First-principles data

crystal, space group, case, method, result, experiment
Cr2AsP3, C2/m, -, r²SCAN, max. atomic moment 2.31 μB; saturation magnetic polarisation Js 0.00 T; min(E_non-FM) − EFM -149 meV per magnetic atom, -
LaNi4Ga, Cmmm, -, r²SCAN, density ρ 8.43 g/cm³; E_coh 4.64 eV per atom; DOS at EF 0.376 per eV per atom, -
C4 N1 Ta1 W4, Amm2, -, r²SCAN, E_form -0.39 eV per atom, -
B12 Be3 Sc5, P-6m2, -, GGA-PBE, E_form -0.61 eV per atom, -
Bi2 Mg1 Te4, R-3m, -, HSE, calculated minimum direct band gap 1.18 eV, -
monoclinic GeP, C2/m, -, HSE, calculated minimum direct band gap 1.73 eV, band gap 0.9 eV
Na4SiO4, P-43n, -, HSE, magnetic moment per atom 0.00 μB/atom, -
Ag1 F3 Ni1, R-3c, start: HSE06, spin-polarised G0W0@HSE06, energy of the lowest unoccupied d state relative to the CBM (G0W0 on HSE06) 2.84 eV, -
Sb1 Te1 Th2, Fm-3m, -, r²SCAN, bulk modulus K 87 GPa, -
Sc3 Si5, P-62m, -, r²SCAN, magnetic moment per atom 0.00 μB/atom, -
Fe1 K1 O2, Pna21, -, PBE+U, average volume per atom 16.7 Å^3/atom, Fe1 K1 O2 (Pbca): volume 15.55 Å³/atom (diffraction)
F6 Fe1 Mn1, P21/c, -, r²SCAN+U, max. atomic moment 4.08 μB; saturation magnetic polarisation Js 0.00 T; min(E_non-FM) − EFM -38.1 meV per magnetic atom, -